Simulation summary

Compound  Symmetry  System  measured  Theory  Remark  V/N [A^3/atom]
gamma-phosphorus(V) nitride  -  (001) plane strained biaxially by -2.4%  unstrained P3N5 (Imm2): volume = 9.25 Å³/atom (diffraction)  PBEsol+D3(BJ)  -  9
orthorhombic ordered Hf0.5Zr0.5O2  Pmmn  pressurized to 4.5 GPa  -  DFT-PBEsol  -  11
Hf3ScTi4Si8  Pm  +0.8% biaxial strain in the (001) plane  -  PET-OMat-S (machine-learned potential)  -  16
monoclinic tellurium  C2/m  -  Te (P3121): volume = 34.00 Å³/atom (diffraction)  PET-MAD-S 1.6 (machine-learned potential)  -  32
tetragonal strontium hafnium tin oxide (Sr2HfSnO6)  P4/mcc  -  -  MACE-MPA-0 (machine-learned potential)  -  14
tetragonal ordered SrHf0.5Ti0.5O3  P4/mbm  -  -  DFT-PBEsol  -  13
orthorhombic Mg3NiSi2O8  Pmc2_1  -  -  rigid-ion Morse (force field)  -  11
trigonal WVS3Te  P3m1  -  -  PBE+D3(BJ)  -  18
tsumoite (bismuth monotelluride)  -  (0001) plane strained biaxially by -1.6%  unstrained BiTe (P-3m1): volume = 33.89 Å³/atom (diffraction)  PBE+D3(BJ)  -  33
nevskite (bismuth monoselenide)  P-3m1  (0001) plane strained biaxially by -4.5%  unstrained BiSe (Fm-3m): volume = 26.87 Å³/atom (diffraction)  PBE+D3(BJ)  -  28
tetragonal potassium sodium nickel fluoride (KNaNiF4)  I4mm  -  -  DFT-PBEsol  -  14
tetragonal Fe4Co3Ni intermetallic  I4/mmm  -  -  PET-OMat-S (machine-learned potential)  -  11
face-centered cubic copper  -  -  volume = 11.58 Å³/atom (diffraction)  DFT (LDA)  -  11
trigonal WMo2 intermetallic  P-3m1  (0001) plane strained biaxially by +2.4%  -  DFT-PBEsol  -  16
rhombohedral Ge5Si9  R3m  +1.5% uniaxial strain parallel to [0001]  -  PET-MAD-S 1.6 (machine-learned potential)  -  21
BaSrTi2O6  I4mm  +3% uniaxial strain along [100]  -  rigid-ion Morse (force field)  doubtful  13